Simulation summary

* NaCuClI (R3m), at 2 GPa: PBE (remark: doubtful) cell volume per atom 25.7 A^3/atom
* BrHg$_3$O$_4$P (P2$_1$3): PBE cell volume per atom 16.3 A^3/atom
* B20 cobalt monosilicide (P2$_1$3): MACE-MPA-0 (machine-learned potential) cell volume per atom 10.7 A^3/atom
* B1 cadmium telluride: r2SCAN+D4 cell volume per atom 27.8 A^3/atom; vs experiment: CdTe (F-43m): volume 34.01 Å³/atom (diffraction)
* C15 CaAl2 (Fd-3m): vdW-DF-cx cell volume per atom 21.1 A^3/atom; vs experiment: volume 21.49 Å³/atom (diffraction)
* N$_2$NbZr (P$\bar{6}$m2): PET-MAD-S 1.6 (machine-learned potential) cell volume per atom 11.3 A^3/atom
* O$_8$Si$_3$Zr (Fmm2), under biaxial strain of +1.5% in the (100) plane: rigid-ion Morse (force field) cell volume per atom 21.5 A^3/atom
* BaGa$_2$H$_2$ (P$\bar{3}$m1), uniaxially strained by +3% along [0001]: r2SCAN+rVV10 cell volume per atom 17.5 A^3/atom; vs experiment: unstrained BaGa2H2 (P-3m1): volume 17.40 Å³/atom (diffraction)
* Cd3Sb2 (Pn-3m): PBEsol cell volume per atom 30.2 A^3/atom
* Fe$_3$Li$_3$O$_8$Pd (R$\bar{3}$m), under biaxial strain of -1.6% in the (0001) plane: r²SCAN cell volume per atom 9.6 A^3/atom
* Na3SI (Pm-3m), started as R32: PET-OMat-S (machine-learned potential) cell volume per atom 30.2 A^3/atom
* ordered In$_{0.8}$Ga$_{0.2}$Bi (R3m): PBE cell volume per atom 38.9 A^3/atom
* MnPPt (P$\bar{6}$2m): MACE-MPA-0 (machine-learned potential) cell volume per atom 14.5 A^3/atom
* ordered Nb$_{0.5}$Ta$_{0.5}$P (P$\bar{6}$m2), uniaxially strained by -2% along [1$\bar{1}$00]: PET-OMAD-S (machine-learned potential) cell volume per atom 15.4 A^3/atom
* AsClMg$_2$ (P3m1), under biaxial strain of -2.4% in the (0001) plane: PBE+D3(BJ) cell volume per atom 22.1 A^3/atom
* Suzuki-type Li6MgBr8 (Fm-3m): PBE cell volume per atom 22.8 A^3/atom
* Sc3Al2N5 (R-3m), -3% biaxial strain in the (0001) plane: AM05 cell volume per atom 9.6 A^3/atom
* ordered Zn$_{0.25}$Cd$_{0.75}$O (P$\bar{4}$3m), under biaxial strain of +0.5% in the (111) plane: PBE cell volume per atom 15.8 A^3/atom
* rocksalt zirconium nitride: r2SCAN+rVV10 cell volume per atom 12.0 A^3/atom; vs experiment: volume 11.99 Å³/atom (diffraction)
* ordered PtGe$_{0.125}$Si$_{0.875}$ (Pm): SevenNet-0 (machine-learned potential) cell volume per atom 15.7 A^3/atom
* Se$_6$SiW$_6$Zn (P$\bar{6}$), uniaxially strained by +0.75% along [0001]: GFN1-xTB (tight binding) cell volume per atom 19.9 A^3/atom
* α-cobalt(II) sulfate, at p = 3 GPa: r²SCAN cell volume per atom 10.7 A^3/atom; vs experiment: CoSO4 (Pnma) at ambient pressure: volume 11.45 Å³/atom (diffraction)
* AsMgO$_6$V (Cm), uniaxially strained by -0.75% along [001]: PET-MAD-S 1.6 (machine-learned potential) cell volume per atom 12.3 A^3/atom
* Cd2WGeO6 (R3): LDA cell volume per atom 12.3 A^3/atom